1. rhombohedral Bi2Se3: OFR2 formation energy per atom -0.41 eV atom⁻¹; vs measured: formation enthalpy -33.45 kcal/mol (298 K, thermochemical measurement)
2. rhombohedral CsGeBr3 (space group R3m): RPBE (remark: it relaxed far from the starting structure) formation energy per atom -1.15 eV atom⁻¹
3. alpha-P4S3: r2SCANh formation energy per atom -0.17 eV atom⁻¹; vs measured: formation enthalpy -155 kJ/mol (298 K, relative to red phosphorus)
4. Pd-Ga compound Pd2Ga (space group Pnma): revPBE+D3 formation energy per atom -0.68 eV atom⁻¹; vs measured: formation enthalpy -193.2 kJ/mol (powder, direct synthesis calorimetry)
5. niobium nitride NbN (space group Fm-3m): PBEsol formation energy per atom -1.16 eV atom⁻¹; vs measured: NbN (phase not stated): formation enthalpy -236.4 kJ/mol (298.15 K)
6. AgBiP2Se6 (space group R-3): PBEsol formation energy per atom -0.17 eV atom⁻¹
7. cobalt boride Co2B (space group I4/mcm): MACE-MPA-0 (a learned potential that was trained on PBE), at its own relaxed structure and not DFT's formation energy per atom -0.26 eV atom⁻¹
8. L12 YPt3: HSE06 formation energy per atom -1.14 eV atom⁻¹; vs measured: formation enthalpy -347.6 kJ/mol (direct synthesis calorimetry)
9. Nb3Se5Cl7 (space group P21/m): vdW-DF2 formation energy per atom -1.15 eV atom⁻¹
10. Cs2CdGe3Se8 (space group P212121): SCAN formation energy per atom -0.72 eV atom⁻¹
11. α-Ta5Si3 (space group I4/mcm): AM05 formation energy per atom -0.70 eV atom⁻¹; vs measured: formation enthalpy -335 kJ/mol (298 K)
12. cyanospinel K2Zn(CN)4: PBE+D3 formation energy per atom -0.12 eV atom⁻¹; vs measured: formation enthalpy -100 kJ/mol (298 K)
13. potassium antimonide KSb (space group P21/c): rev-vdW-DF2 formation energy per atom -0.46 eV atom⁻¹; vs measured: formation enthalpy -82.42 kJ/mol (298.15 K, National Bureau of Standards selected value)
14. scheelite-type PbMoO4: BLYP formation energy per atom -1.99 eV atom⁻¹; vs measured: formation enthalpy -1051.9 kJ/mol (wulfenite, 298.15 K)
15. Be2C (space group Fm-3m): vdW-DF2 formation energy per atom -0.26 eV atom⁻¹; vs measured: formation enthalpy -0.4042 eV/atom (298 K, solution calorimetry in hydrochloric acid)
16. PbCu2O2 (space group C2/c): vdW-DF3-opt2 formation energy per atom -0.80 eV atom⁻¹
17. zinc indium sulfide Zn3In2S6 (space group P3m1): LDA formation energy per atom -0.67 eV atom⁻¹
18. iridium sulfide Ir2S3 (space group Pbcn): PET-MAD (a learned potential that was trained on r2SCAN), at its own relaxed structure and not DFT's formation energy per atom -0.52 eV atom⁻¹; vs measured: formation enthalpy -234 kJ/mol, or -0.485 eV/atom
19. NaAsS2 (space group P21/c): PBEsol formation energy per atom -0.60 eV atom⁻¹
20. NaCl-type ThN: optB86b-vdW formation energy per atom -1.75 eV atom⁻¹; vs measured: formation enthalpy -93.5 kcal/mol (single crystal, 298 K)
21. Na2ZnSn2S6 (space group Fdd2): r2SCAN formation energy per atom -0.86 eV atom⁻¹
22. FeB-type ThSi: revTPSS formation energy per atom -0.80 eV atom⁻¹; vs measured: formation enthalpy -128 kJ/mol, or -0.6633 eV/atom (orthorhombic, 298 K)
23. rhombohedral B4C (space group R-3m): BEEF-vdW, with its ensemble's spread formation energy per atom -0.04 eV atom⁻¹; vs measured: formation enthalpy -17.1 kcal/mol (298 K)
24. Be2SiO4 (space group R-3): revPBE formation energy per atom -2.61 eV atom⁻¹; vs measured: formation enthalpy -2117 kJ/mol (298 K)